In the lab, FeTe (P63/mmc) shows a volume of 17.67 Å³/atom (diffraction). tetragonal FeTe [P4/nmm, tetragonal] was studied in vdW-DF3-opt2, where its volume equals 21.0 Å³/atom.